DFT results

compound	symmetry	system	theory	remark	result	experimental value
CoNi2Si6	I4/mmm	(100) surface, 7.6 Å film	PBEsol	-	work function 4.81 eV	-
rhombohedral ordered Sn₀.₃₇₅Si₀.₆₂₅	R3m	-	PBE	-	unit-cell parameter a 4.186 Å; lattice parameter c 41.05 Å	-
tetragonal bismuth oxyselenide (Bi₂O₂Se)	I4/mmm	neutral oxygen self-interstitial (Oᵢ), cell size N_atoms = 25	HSE06@PBE	-	calculated width of the largest electronic gap close to EF 1.130 eV; calculated energy gap between occupied and unoccupied states 1.130 eV	-
monoclinic ordered MgGe₀.₅Si₀.₅N₂	P2₁	neutral germanium vacancy (V_Ge), cell size N_atoms = 32	mBJ	doubtful	calculated width of the largest electronic gap close to EF 2.637 eV; calculated energy gap between occupied and unoccupied states 2.637 eV	-
In2GaAsSb2	Imm2	-	PET-OMat-S (machine-learned potential)	-	ΔEf -0.14 eV/atom	-
Ti3SeS2	Cm	(010) surface, 4.9 Å film	RPBE	doubtful: it includes the strain energy of another functional's geometry	surface formation energy 1.14 J/m2	-
TiP-type HfAs	-	(112̄0) facet, 9.4 Å thick film	PBEsol	-	surface formation energy 1.67 J/m2	-
rhombohedral AlInO₃	R3m	-	HSE06@PBE	-	calculated band gap 3.86 eV	-
hexagonal GaTe	P63/mmc	sheet, 2 layers	MS2	-	calculated band gap 1.00 eV	GaTe (P63/mmc): smallest direct gap 1.45 eV (film, optical transmission)
WRuO4	Cmmm	(100) surface, 10.1 Å film	PBEsol	-	D(E) averaged from about 0.2 eV below to about 0.2 eV above EF 0.592 states/eV per atom	-
TaNb2CN2	Immm	(001) surface, 14.0 Å film	r2SCAN	-	D(E) averaged from about 0.2 eV below to about 0.2 eV above EF 0.433 states/eV per atom	-
orthorhombic VNbW₂O₈	Cmm2	-	AM05	-	D(E) averaged from about 0.4 eV below to about 0.4 eV above EF 0.411 states/eV per atom; largest atomic spin magnetic moment 0.001 Bohr magnetons	-
InH2F	P4/mmm	S substituting for F, 1 in 8	PBEsol	-	D(E) averaged from about 0.4 eV below to about 0.4 eV above EF 0.108 states/eV per atom	-
monoclinic ordered Ga₀.₅Al₀.₅N	Pm	neutral gallium vacancy (V_Ga) (site 4 of 4), cell size N_atoms = 32	PBEsol	doubtful: the moment doesn't fit the electron count, so bands are partly filled on this k-mesh	net magnetic moment of the simulation cell (spin only) 2.5 Bohr magnetons; largest atomic spin magnetic moment 0.419 Bohr magnetons	-
triclinic ordered Sn₀.₂₅Ge₀.₂₅Si₀.₅O₂	P1	-	SevenNet-l3i5 (machine-learned potential)	-	incompressibility 24 GPa	-
orthorhombic NiCoRuSi₆	Imm2	(100) facet, 5.7 Å thick film	r2SCAN	doubtful: it includes the strain energy of another functional's geometry	surface formation energy 1.64 J/m2	-
orthorhombic Zn₂BeCd₂Mg₃S₈	Cmm2	-	TPSS	doubtful: it includes the strain energy of another functional's geometry	mixing enthalpy with respect to Cmm2 Mg₃Cd₂Zn₃S₈ and Cmm2 Mg₃Cd₂Be₃S₈ -5.522 meV per atom	-
bcc iron	-	(110) facet, 5.9 Å thick film	PBEsol	-	magnetization M 2.52 Bohr magnetons per atom	-
In3Ga3B2N8	Cm	-	r²SCAN+rVV10	-	conduction-band effective mass 0.15 mₑ	-
monoclinic indium monoselenide	-	two-dimensional structure, 2L	LDA	-	calculated band gap 1.40 eV	InSe (R3m): optical gap 2.84 eV (nanostructure, 1 layer, 300 K, Photoluminescence)
trigonal ordered Cd₀.₅Hg₀.₅Se₀.₂₅Te₀.₇₅	P3m1	iodine at the selenium position (I_Se), 1 out of 4	PBEsol	doubtful	net magnetic moment of the simulation cell (spin only) 0.463 Bohr magnetons; largest atomic spin magnetic moment 0.033 Bohr magnetons	-
NbZrCN	P4/mmm	(110) surface, 6.7 Å film	LDA	-	D(E) averaged from about 0.2 eV below to about 0.2 eV above EF 0.442 states/eV per atom	-
orthorhombic LiBC₅	Amm2	(010) facet, 7.6 Å thick film	PBE	-	calculated band gap 0.63 eV	-
tetragonal NiCo₅Pt₈Fe₂	I4̄2m	-	SevenNet-l3i5 (machine-learned potential)	-	incompressibility 227 GPa	-